DFT results

Compound & Symmetry & Case & Theory & Remark & Result & experiment \\
\hline
Ba4SbNbS8 & C2/m & - & PBE & - & unit-cell parameter a 16.59 Å; b-axis length 4.963 Å; cell length c 10.04 Å; volumetric mass density 4.302 g/cm^3; mean nearest-neighbour distance 2.678 Å; conventional-cell β 107.8 ° & - \\
inverse Heusler CoTi2Si & - & (001)-plane biaxial strain: -1% & r2SCAN & - & magnetic moment 0.8 μB/atom & - \\
GaAs & P63/mmc & - & revTPSS & - & D(EF) 0.398 states/eV per atom; mean Fermi speed 8.695 10⁵ m/s; energy difference ΔE with respect to the zincblende phase 271.5 meV atom⁻¹ & - \\
CoAl3 & P4/mmm & +2.4% uniaxial strain along [100], other dimensions held & EAM (force field) & without LO-TO splitting & highest Γ-point phonon frequency 288 cm-1 & - \\
AlGa2As3 & Cc & - & PET-OMat-S (machine-learned potential) & - & average volume per atom 24 Å^3/atom & - \\
famatinite-type Cu3AsSe4 & - & uniaxial [001] strain of +0.75% & PET-OMat-S (machine-learned potential) & - & strain energy 0.154 meV atom⁻¹; tension-positive uniaxial stress 0.299 GPa & - \\
ordered Sb2S1.5Se1.5 & P2/m & - & r2SCAN+rVV10 & - & average volume per atom 26 Å^3/atom & - \\
NbWMo2 & Cmm2 & +1.5% uniaxial strain along [100] & PET-OMat-S (machine-learned potential) & - & average volume per atom 17 Å^3/atom & - \\
Ti2CaPbO6 & R3m & (0001)-plane biaxial strain: -1% & PBEsol & - & strain energy 2.733 meV atom⁻¹; mean biaxial stress (tension positive) -3.413 GPa & - \\
Ag3Au & Pmmn & uniaxial [010] strain of +2.4% & PBEsol & - & unit-cell parameter a 2.832 Å; b-axis length 9.658 Å; cell length c 4.937 Å; volumetric mass density 12.80 g/cm^3; mean nearest-neighbour distance 2.832 Å; minimum first-shell coordination distance d_min of Ag 2.832 Å & - \\
Co4MoTi & F-43m & uniaxial [111] strain of +1% & optB88-vdW & - & near-Fermi-level density of states (DOS, window half-width ≈ 0.2 eV) 1.761 states/eV per atom & - \\
cubic lead fluoride & - & +4.5% shear deformation between [110] and [001] & HSE06@PBE & - & calculated energy gap 5.7 eV & unstrained PbF2 (Fm-3m): band gap 5.84 eV (298 K, reflectance) \\
Ni3Co3Fe2 & Pmmm & - & MEAM (force field) & - & isotropic shear modulus μ (Hill approximation) 91.38 GPa; Hill-averaged Young's modulus 238.8 GPa; Poisson's ratio (Voigt–Reuss–Hill average) 0.307; longitudinal sound velocity vl (polycrystalline) 6.181 km s⁻¹; transverse sound velocity vt of the polycrystalline aggregate 3.263 km s⁻¹; Debye temperature from elastic wave velocities 484.9 K & - \\
ReWS2Te2 & P3m1 & - & LDA & - & near-Fermi-level density of states (DOS, window half-width ≈ 0.2 eV) 0.522 states/eV per atom & - \\
Pt2Ir & Immm & - & LDA & - & mean Fermi speed 3.588 10⁵ m/s & - \\
cubic zirconia & - & at p = 12 GPa & PBEsol & - & lowest Γ-point phonon frequency excluding acoustic modes (imaginary reported as negative) 292.9 cm-1 & - \\
8H-ZnS & P63mc & +1.5% uniaxial strain along [0001] & SevenNet-0 (machine-learned potential) & - & average volume per atom 20 Å^3/atom & unstrained ZnS (8-layer polytype, P63mc): volume 19.71 Å³/atom (diffraction) \\
Re2Pt2SnSb & R3m & - & PET-OMat-S (machine-learned potential) & without LO-TO splitting & highest Γ-point phonon frequency 206 cm-1 & - \\
tellurium & Cmmm & - & PBE+D3 & - & near-Fermi-level density of states (DOS, window half-width ≈ 0.4 eV) 0.590 states/eV per atom; energy per atom referenced to the P3121 structure 27.05 meV atom⁻¹ & - \\
CSiO4 & P63 & - & PBE & - & average volume per atom 12 Å^3/atom & - \\
copper(I) chloride & I4_1/amd & - & PBE+U & - & calculated energy gap 2.3 eV & CuCl (zincblende, F-43m): band gap 3.43 eV (4.2 K, direct) \\
tin dioxide & P6_222 & - & PBE & - & average volume per atom 23 Å^3/atom & SnO2 (P42/mnm): volume 11.92 Å³/atom (diffraction) \\
Co3Fe4 & R3 & at p = 10 GPa & PBE & - & volumetric change -12.50 % & - \\
Co12DyB6 & R-3m & - & PBE & - & average volume per atom 10 Å^3/atom & - \\